{"formula": "Pt6TeSe5", "sg": "R32", "xc": "MACE-MPA-0 (machine-learned potential)", "elastic tensor component C11 [GPa]": 142.7, "elastic tensor component C12 [GPa]": 118.8, "elastic tensor component C13 [GPa]": 89.14, "elastic tensor component C33 [GPa]": 221.8, "elastic tensor component C44 [GPa]": -3.18}
{"formula": "InAl2", "sg": "Immm, No. 71", "xc": "DFT-LDA", "remark": "doubtful: the k-mesh, or the interpolation on it, may be too coarse", "average DOS within approximately ±0.2 eV of the Fermi level [states/eV per atom]": 0.458, "avg. Fermi velocity v_F [10⁵ m/s]": 12.64}
{"formula": "WReSe3Te", "sg": "P3m1", "xc": "rev-vdW-DF2", "average DOS within approximately ±0.2 eV of the Fermi level [states/eV per atom]": 0.453, "G_VRH [GPa]": 28.42, "modulus of elasticity (Hill average) [GPa]": 70.21, "elastic tensor component C11 [GPa]": 140.9, "elastic tensor component C12 [GPa]": 22.85, "elastic tensor component C13 [GPa]": 18.21}
{"formula": "KAuSeO6", "sg": "P312", "xc": "DFT-LDA", "calculated smallest direct gap [eV]": 1.425}
{"formula": "NiCl2", "sg": "P4_2nm, No. 102", "xc": "GGA-PBE", "largest local spin magnetic moment μ_spin [μB]": 1.270, "observed": "NiCl2 (CdCl2 type, R-3m): ordered moment 2.11 μB (for Ni)"}
{"formula": "ZrTi2GeO8", "sg": "P2", "case": "-1.5% uniaxial strain along [010]", "xc": "GGA-PBE", "remark": "doubtful", "hole effective mass m_h* harmonically averaged over directions [m_0]": 4.019}
{"formula": "Cd2PI", "sg": "P3m1, No. 156", "case": "+3% axial strain along [11-20] at fixed cross-section", "xc": "r²SCAN", "calculated smallest direct gap [eV]": 0.379}
{"formula": "Zr4GeSb7", "sg": "Pm, No. 6", "case": "under biaxial strain of +0.8% in the (001) plane", "xc": "r²SCAN", "average DOS within approximately ±0.4 eV of the Fermi level [states/eV per atom]": 0.278, "E_strain [meV per atom]": 1.805, "mean in-plane stress σ_∥ (positive = tensile) [GPa]": 1.528}
{"formula": "ordered Si0.5Ge0.5", "sg": "P6_3/mmc, No. 194", "xc": "r²SCAN", "bulk modulus B_0 [GPa]": 81}
{"formula": "HfSn3O8", "sg": "Pmmm, No. 47", "xc": "MACE-MPA-0 (machine-learned potential)", "formation enthalpy [eV atom⁻¹]": -2.29}
{"formula": "YScO3", "sg": "R-3c, No. 167", "xc": "HSE", "calculated electronic band gap [eV]": 5.39, "observed": "YScO3 (amorphous): band gap 6.0 eV (film)"}
{"formula": "cubic perovskite SrNbO3", "sg": "Pm-3m", "case": "-0.5% biaxial strain in the (001) plane", "xc": "r²SCAN", "cell volume per atom [A^3/atom]": 13.1, "observed": "unstrained SrNbO3 (Pnma): volume 13.07 Å³/atom (diffraction)"}
{"formula": "MgCd2ZnTe4", "sg": "Cm, No. 8", "case": "under biaxial strain of -1% in the (001) plane", "xc": "GGA-PBE", "longest Cd bond length in the first coordination shell [Å]": 2.849, "strain perpendicular to the (001) plane [%]": 1.058}
{"formula": "BaFCl", "sg": "P4/nmm, No. 129", "case": "keeping the PbFCl lattice", "xc": "GGA-PBE", "calculated electronic band gap [eV]": 5.14}
{"formula": "LaLuTa2O8", "sg": "C2, No. 5", "case": "under biaxial strain of -1.2% in the (100) plane", "xc": "r2SCAN+rVV10", "electron effective mass [m_0]": 1.51}
{"formula": "GeS2O6", "sg": "P2_1/c, No. 14", "xc": "r²SCAN", "formation enthalpy [eV atom⁻¹]": -1.36}
{"formula": "Bi2SbTe3", "sg": "P3m1, No. 156", "case": "under biaxial strain of +1% in the (0001) plane", "xc": "PET-OMAD-S+D3(BJ) (machine-learned potential)", "cell volume per atom [A^3/atom]": 31.0}
{"formula": "ZrNCl", "case": "sheet, +1.2% biaxial strain in its plane", "xc": "GGA-PBEsol", "minimum optical phonon frequency ω_min at the Γ point (imaginary modes negative) [cm^-1]": 72.19}
{"formula": "ordered SnS1.25Se0.75", "sg": "Cm, No. 8", "case": "4 GPa", "xc": "HSE", "calculated electronic band gap [eV]": 0.98, "observed": "SnS1.25Se0.75 (alloy, P-3m1) at ambient pressure: optical gap 1.71 eV (300 K, piezoreflectance)"}
{"formula": "ordered Cd0.25Zn0.75Te", "sg": "P3m1, No. 156", "case": "(0001) plane strained biaxially by +2.4%, remaining dimensions unchanged", "xc": "GGA-PBEsol", "avg. NN distance r_NN [Å]": 2.681, "shortest Zn–neighbor distance in the first coordination shell [Å]": 2.653, "longest Zn bond length in the first coordination shell [Å]": 2.704}
{"formula": "LaYO3", "sg": "P-3m1, No. 164", "case": "under biaxial strain of +0.8% in the (0001) plane", "xc": "DFT-LDA", "electron effective mass [m_0]": 1.04}
{"formula": "CoAl", "sg": "R-3m, No. 166", "xc": "PET-OMat-S (machine-learned potential)", "cell volume per atom [A^3/atom]": 12.8}
{"formula": "ReWS3Se", "sg": "P3m1", "xc": "DFT-LDA", "remark": "doubtful: it includes the strain energy of another functional's geometry", "formation enthalpy [eV atom⁻¹]": -0.67}
{"formula": "palmierite-type Ba3Nb2O8", "case": "+4.5% axial strain along [1-100] at fixed cross-section", "xc": "MACE-MPA-0 (machine-learned potential)", "E_strain [meV per atom]": 7.628, "applied uniaxial stress (σ > 0 for tension) [GPa]": 2.530}
{"formula": "Cd4S3Te", "sg": "Amm2", "case": "+3% biaxial strain in the (010) plane", "xc": "GGA-PBE", "calculated electronic band gap [eV]": 0.30}
{"formula": "KClF2", "sg": "R-3m, No. 166", "xc": "PET-MAD-S 1.6 (machine-learned potential)", "remark": "without LO-TO splitting", "ω_max(Γ) [cm^-1]": 480}
{"formula": "cubic LaAlO3", "sg": "Pm-3m", "case": "-2.25% biaxial strain in the (001) plane", "xc": "PET-MAD-S 1.6 (machine-learned potential)", "E_strain [meV per atom]": 13.98, "mean in-plane stress σ_∥ (positive = tensile) [GPa]": -9.703}
{"formula": "CaIn2AsP", "sg": "P6_3mc, No. 186", "xc": "SevenNet-0 (machine-learned potential)", "remark": "without LO-TO splitting", "ω_max(Γ) [cm^-1]": 229}
{"formula": "HgCl", "sg": "I4/mmm, No. 139", "xc": "HSE06@PBE", "calculated smallest direct gap [eV]": 3.846}
{"formula": "anhydrite (CaSO4)", "sg": "Cmcm, No. 63", "case": "under biaxial strain of -4.5% in the (010) plane", "xc": "GGA-PBEsol", "remark": "without LO-TO splitting", "ω_max(Γ) [cm^-1]": 1140, "observed": "unstrained CaSO4 (Cmcm): highest zone-centre phonon 1160 cm⁻¹ (Raman)"}
{"formula": "NiCrS2Br2", "case": "freestanding sheet", "xc": "AM05", "average DOS within approximately ±0.2 eV of the Fermi level [states/eV per atom]": 0.461, "largest local spin magnetic moment μ_spin [μB]": 2.695}
{"formula": "Pd3Ni3Cd2N2", "sg": "P4mm, No. 99", "xc": "MACE-MPA-0 (machine-learned potential)", "remark": "doubtful: it relaxed to a cell whose proportions differ from the given one's by over 8%", "cell volume per atom [A^3/atom]": 13.4}